Computed values

crystal & space group & system & theory & remark & result & expt. \\
\hline
trigonal Sn$_2$CGe & P3m1, trigonal & P = 8 GPa & LDA & - & electronic density of states near the Fermi level (within about 0.2 eV) 0.242 states/eV per atom & - \\
orthorhombic YB$_3$O$_6$ & Ibam, orthorhombic & (100) in-plane biaxial strain of +1.2% & r2SCAN+SOC & - & atomic volume 10 Å3/atom & - \\
rhombohedral TlYS$_2$ & R$\bar{3}$m, rhombohedral & - & PBEsol & - & atomic volume 25 Å3/atom & - \\
V6OsGe & Pm-3 & +3% uniaxial strain along [110], other dimensions held & revPBE & - & electronic density of states near the Fermi level (within about 0.2 eV) 0.891 states/eV per atom & - \\
polar orthorhombic HfO$_2$ & Pca2$_1$, orthorhombic & uniaxial strain ε = -0.8% along [010] & PBEsol & - & m$_e$* 1.71 mₑ & - \\
tetragonal Pd$_5$TlAs & P4/mmm, tetragonal & +2% axial strain along [100] at fixed cross-section & PBEsol & - & electronic density of states near the Fermi level (within about 0.2 eV) 0.160 states/eV per atom; total energy per atom referenced to zero strain 4.310 meV/atom; σ$_{uniaxial}$ (tensile > 0) 4.215 GPa & - \\
trigonal GeSi$_2$ & P$\bar{3}$m1, trigonal & (0001) in-plane biaxial strain of -2.4% & GFN1-xTB (tight binding) & - & total energy per atom referenced to zero strain 14.92 meV/atom; ⟨σ$_∥$⟩ (tension positive) -4.534 GPa & - \\
hexagonal ScTe & P6$_3$mc, hexagonal & - & PET-OMAD-S (machine-learned potential) & - & formation energy -0.7 eV per atom & - \\
α-Si$_3$N$_4$ & - & (0001) in-plane biaxial strain of -1.5% & PBEsol & - & strain along the (0001) plane normal 0.911 % & - \\
alpha-TiNBr & Pmmn & - & PBE+D3(BJ) & - & longest center-to-vertex distance in the N coordination polyhedron 2.006 Å & - \\
hexagonal ordered GaTe$_{0.5}$Se$_{0.5}$ & P$\bar{6}$m2, hexagonal & ordered P$\bar{6}$m2 structure with 5% unlike-atom pairs & PBE+D3(BJ) & - & calculated density 5.272 g/cm^3; average nearest-neighbor distance 2.517 Å; cell parameter a 3.934 Å; unit-cell edge length c 32.53 Å & - \\
trigonal VFeC & P3m1, trigonal & uniaxial strain ε = +0.8% along [0001] & r²SCAN & - & net magnetization 0.6 μB/atom & - \\
trigonal W$_3$MoSSe$_7$ & P3m1, trigonal & (0001) in-plane biaxial strain of +1% & PBE0@PBE & - & computed electronic band gap 1.9 eV & - \\
orthorhombic PbF$_2$ & - & (010) in-plane biaxial strain of -0.5% & PBEsol & - & computed electronic band gap 4.2 eV & unstrained PbF2 (CaF2 type, Fm-3m): band gap 5.0 eV (approximate) \\
HfVN2 & P-6m2 & - & LDA & - & electronic density of states near the Fermi level (within about 0.2 eV) 0.418 states/eV per atom & - \\
cubic Mn$_3$Si & Pm$\bar{3}$m, cubic & - & PW91 & - & formation energy -0.2 eV per atom & Mn3Si (Fm-3m): formation enthalpy -103 kJ/mol (298 K) \\
cubic perovskite YAlO3 & Pm-3m & - & PBE & - & lowest optical-branch frequency at the BZ center (negative for an imaginary mode) -93.38 cm⁻¹ & - \\
Ga5InP6 & P3m1 & on the lattice of Ga5InAs6 & PBEsol & - & computed electronic band gap 0.4 eV & - \\
monoclinic Ge$_2$Sc$_2$S$_2$Te$_3$ & Cm, monoclinic & P = 6 GPa & PBE & doubtful: the gap is so narrow that the bands may be inverted & m$_e$* 0.47 mₑ & - \\
TiSn2S2Se4 & P3m1 & +2% uniaxial strain along [11-20] & HSEsol & doubtful: the step to a band edge, which was taken from another method's bands, may not hold here & computed direct gap E$_g$,dir 0.779 eV & - \\
Zr3Ti4N7 & C2/m & -1.6% uniaxial strain along [001] & PBEsol & - & electronic density of states near the Fermi level (within about 0.4 eV) 0.394 states/eV per atom; total energy per atom referenced to zero strain 4.149 meV/atom; σ$_{uniaxial}$ (tensile > 0) -7.957 GPa & - \\
rhombohedral AgTaO$_3$ & R$\bar{3}$c, rhombohedral & uniaxial strain ε = +1.5% along [1$\bar{1}$00] & SevenNet-0 (machine-learned potential) & - & atomic volume 13 Å3/atom & unstrained AgTaO3 (R3c): volume 12.10 Å³/atom (diffraction) \\
monoclinic IrCoSi$_2$ & P2$_1$, monoclinic & uniaxial strain ε = -1.2% along [001] & PBE & - & total energy per atom referenced to zero strain 0.921 meV/atom; σ$_{uniaxial}$ (tensile > 0) -2.000 GPa & - \\
wurtzite InSb & - & (0001) in-plane biaxial strain of -1.5% & r2SCAN+rVV10 & - & total energy per atom referenced to zero strain 5.049 meV/atom; ⟨σ$_∥$⟩ (tension positive) -1.565 GPa & - \\
monoclinic Ta$_3$Ti$_2$C$_5$ & C2/m, monoclinic & - & PBEsol & - & electronic density of states near the Fermi level (within about 0.2 eV) 0.299 states/eV per atom & - \\
orthorhombic TaVO$_5$ & Cmmm, orthorhombic & - & PET-OMAD-S (machine-learned potential) & - & atomic volume 17 Å3/atom & TaVO5 (Pnma): volume 16.19 Å³/atom (diffraction) \\
rhombohedral Li$_4$RuCo$_3$O$_8$ & R$\bar{3}$m, rhombohedral & - & PBE+U & - & cell parameter a 5.932 Å; unit-cell edge length c 14.58 Å & - \\
orthorhombic TiTeO$_4$ & Cmmm, orthorhombic & - & PBEsol & - & calculated density 5.452 g/cm^3; average nearest-neighbor distance 2.001 Å; cell parameter a 6.798 Å; lattice parameter b 6.810 Å; unit-cell edge length c 3.151 Å; average Ti-site bond length (6 nearest neighbors) 1.988 Å & - \\
CsCl-type NbRu & - & - & optB88-vdW & - & electronic density of states near the Fermi level (within about 0.2 eV) 1.609 states/eV per atom; Fermi-surface average of v$_F$ 3.094 10⁵ m/s & - \\
Os3Ga & Fm-3m & - & PBEsol & - & atomic volume 14 Å3/atom & - \\
monoclinic Ge$_2$Si & C2/m, monoclinic & (001) in-plane biaxial strain of +0.5% & PBEsol & without LO-TO splitting & highest Γ-point phonon frequency 456 cm⁻¹ & - \\
CuPt-ordered InGaSb2 & R3m & +1.2% biaxial strain in the (0001) plane & WC & - & computed electronic band gap 0.0 eV & unstrained Ga0.5In0.5Sb (alloy, F-43m): band gap 0.43 eV \\